Q: What does PET-OMat-S (machine-learned potential) give for a freestanding sheet of MoWTe₄ in #51 (1-layer-thick film) (remark: doubtful: it includes the strain energy of another functional's geometry)?
A: The E_f is -0.18 eV/atom.

Q: What does GGA-PBEsol give for rock salt HfN (remark: doubtful: two programs disagree under PBEsol)?
A: The V/N is 11.3 Å³/atom.
In the lab, it shows a volume of 11.53 Å³/atom (diffraction).